Simulation summary

Task: estimate the r2SCAN result for a sheet of In2TeSe (+2% biaxial strain in its plane).
Answer: electron affinity 3.8 eV

Q: What does r2SCAN give for AuCo2Sn [P-6m2] (remark: doubtful: it includes the strain energy of another functional's geometry)?
A: The energy of formation is 0.3 eV/atom.

Q: What does PBEsol give for a 2D form of HfS2Se6Sn3 (-0.75% biaxial strain in its plane)?
A: The energy relative to the unstrained cell is 1.375 meV/atom and the mean in-plane stress, positive in tension is -0.620 N/m.

Task: estimate the PBEsol result for ScAu2 [I4/mmm] (on the lattice of ScCu2).
Answer: density of states within about 0.2 eV of the Fermi level 0.286 states/eV per atom and mean Fermi velocity 6.278 10⁵ m/s

Q: What does LDA give for Ge2Te5V2 [P-3m1]?
A: The density of states within about 0.2 eV of the Fermi level is 0.899 states/eV per atom, the spin polarisation near the Fermi level is 95.80 % and the largest spin moment on one atom is 1.992 μB.

Experimentally, Si (phase not stated) has a smallest direct gap of 3.4 eV (4.2 K, at the Γ point).
Task: estimate the SCAN result for Si-XII (remark: doubtful: the gap is so narrow that the bands may be crossed or inverted).
Answer: calculated smallest direct gap 1.032 eV

Task: estimate the PBE result for AlCd3 [P4/mmm] (remark: doubtful).
Answer: mean Fermi velocity 10.14 10⁵ m/s

Task: estimate the PET-OMat-S+D3(BJ) (machine-learned potential) result for FeNNa [P63mc].
Answer: volume 13 Å³/atom

Task: estimate the PBEsol result for GeHf3O8 [P-4m2].
Answer: density 9.577 g/cm³, lattice constant a 3.496 Å, lattice constant c 10.44 Å and mean distance from the Ge site to its 4 nearest neighbours 1.961 Å

Task: estimate the PBE+D3(BJ) result for Hf2S6Zr [R-3] (+0.75% biaxial strain in the (0001) plane).
Answer: calculated band gap 0.8 eV

Q: What does rev-vdW-DF2 give for Ge2SbScSe5 [P3m1]?
A: The volume is 24 Å³/atom.

Q: What does PBEsol give for In2GaAlO6 [R3]?
A: The bulk modulus is 179 GPa.

When LiNZn (F-43m) is measured, the band gap is 1.98 eV (photoacoustic spectroscopy).
Task: estimate the GW (G0W0 from PBE) result for LiNZn [F-43m].
Answer: calculated smallest direct gap 1.083 eV

Q: What does SevenNet-l3i5 (machine-learned potential) give for ordered CoGe0.25Si0.75 [P21] (+2.4% uniaxial strain along [010])?
A: The energy relative to the unstrained cell is 3.677 meV/atom and the uniaxial stress, positive in tension is 4.120 GPa.

Task: estimate the r2SCAN result for Ti3Si5C8 [P-4] (on the lattice of Zr3Si5C8).
Answer: calculated smallest direct gap 1.424 eV

Task: estimate the PBE+U result for Ba2CaMoO6 [I4/m].
Answer: calculated band gap 2.3 eV

Task: estimate the r2SCAN result for S4Sn3Zn [P3m1].
Answer: mean electron mass 0.90 m_e

Q: What does PBEsol give for a 2D form of Bi2SeTe2 (+1% biaxial strain in its plane)?
A: The lowest optical phonon at the zone centre (negative if imaginary) is 36.48 cm⁻¹.

In experiments on O2Sn (P42/mnm), the volume is 11.91 Å³/atom (diffraction).
Q: What does SevenNet-0 (machine-learned potential) give for O2Sn [P3221]?
A: The volume is 18 Å³/atom.

Q: What does PBE give for CoNiSi4 [R-3m] (-2.4% biaxial strain in the (11-20) plane)?
A: The lattice constant c is 36.50 Å, the density is 5.045 g/cm³, the mean distance to the nearest neighbour is 2.264 Å, the shortest distance from Si to its first shell of neighbours is 2.229 Å, the longest distance from Si to its first shell of neighbours is 2.685 Å and the strain normal to the (11-20) plane is 1.824 %.

Task: estimate the r2SCAN result for ordered W0.25Mo0.75Te2 [Pm] (+3% biaxial strain in the (001) plane, other dimensions held).
Answer: density of states within about 0.4 eV of the Fermi level 0.336 states/eV per atom

Task: estimate the PBEsol result for F3La2N3Sc2 [Pm].
Answer: mean electron mass 0.92 m_e

Q: What does PBEsol give for NiRuSi4 [P4/mmm]?
A: The volume is 14 Å³/atom.

Q: What does PET-MAD-S 1.6 (machine-learned potential) give for Cl3F3Sc2 [P-6m2]?
A: The lowest optical phonon at the zone centre (negative if imaginary) is -184.2 cm⁻¹.